Calculated properties

Mg3V2O8 (Cmce), +1% biaxial strain in the (100) plane
functional: r²SCAN
lattice constant a: 5.992 Å
lattice constant b: 11.55 Å
lattice constant c: 8.372 Å
density: 3.470 g/cm³
mean distance to the nearest neighbour: 1.793 Å
shortest distance from O to its first shell of neighbours: 1.695 Å
measured: Mg3V2O8 (Cmce): a = 6.062, b = 11.44, c = 8.315 Å (powder, 298 K, X-ray diffraction, on the paper's own axes); unstrained Mg3V2O8 (orthorhombic, Cmce): density = 3.473 g/cm³ (calculated crystallographic density)

K2PtS2 (Immm), +1% biaxial strain in the (010) plane
functional: r²SCAN
lattice constant a: 3.653 Å
lattice constant b: 7.056 Å
lattice constant c: 9.496 Å
density: 4.578 g/cm³
mean distance to the nearest neighbour: 2.737 Å
shortest distance from K to its first shell of neighbours: 3.273 Å
measured: K2PtS2 (Immm): a = 3.59 Å (diffraction, on the paper's own axes)

SrMgZn (P4/nmm)
functional: r²SCAN
lattice constant a: 4.589 Å
lattice constant c: 7.999 Å
density: 3.496 g/cm³
mean distance to the nearest neighbour: 3.049 Å

WTiGe2 (P-6m2)
functional: r²SCAN
lattice constant a: 3.029 Å
lattice constant c: 7.970 Å
density: 9.882 g/cm³
mean distance to the nearest neighbour: 2.637 Å

rhombohedral Ba2BiTaO6
functional: r²SCAN
lattice constant a: 6.094 Å
lattice constant c: 14.72 Å
density: 8.005 g/cm³
mean distance to the nearest neighbour: 2.177 Å
shortest distance from Ta to its first shell of neighbours: 1.995 Å
longest distance from Ta to its first shell of neighbours: 1.995 Å

ScBiSe3 (P21/m)
functional: r²SCAN
lattice constant a: 6.764 Å
lattice constant b: 4.000 Å
lattice constant c: 10.68 Å
density: 5.762 g/cm³
mean distance to the nearest neighbour: 2.733 Å
β of the conventional cell: 101.8 °

ordered Mg0.2Zn0.8S0.2Se0.8 (R3m), at 1.5 GPa
functional: r²SCAN
lattice constant a: 3.970 Å
lattice constant c: 48.87 Å
density: 4.733 g/cm³
mean distance to the nearest neighbour: 2.411 Å
shortest distance from Zn to its first shell of neighbours: 2.316 Å
longest distance from Zn to its first shell of neighbours: 2.441 Å

YZr3Al8 (P3m1)
functional: r²SCAN
lattice constant a: 5.325 Å
lattice constant c: 8.894 Å
density: 4.397 g/cm³
mean distance to the nearest neighbour: 2.793 Å

In2ZrF6 (P-3m1)
functional: r2SCAN+rVV10
lattice constant a: 6.101 Å
lattice constant c: 4.894 Å
density: 4.577 g/cm³
mean distance to the nearest neighbour: 2.120 Å
shortest distance from In to its first shell of neighbours: 2.473 Å
longest distance from In to its first shell of neighbours: 2.473 Å

Ge3Se4O2 (P1), +1.2% biaxial strain in the (010) plane
functional: r²SCAN
lattice constant a: 6.019 Å
lattice constant b: 5.980 Å
lattice constant c: 6.837 Å
density: 4.420 g/cm³
mean distance to the nearest neighbour: 2.043 Å
shortest distance from Ge to its first shell of neighbours: 1.772 Å

KCO2H (Cmcm)
functional: GGA-PBEsol
lattice constant a: 5.842 Å
lattice constant b: 6.786 Å
lattice constant c: 6.926 Å
density: 2.035 g/cm³
mean distance to the nearest neighbour: 1.514 Å

MoAl (P4/nmm)
functional: r²SCAN
lattice constant a: 3.217 Å
lattice constant c: 5.893 Å
density: 6.696 g/cm³
mean distance to the nearest neighbour: 2.688 Å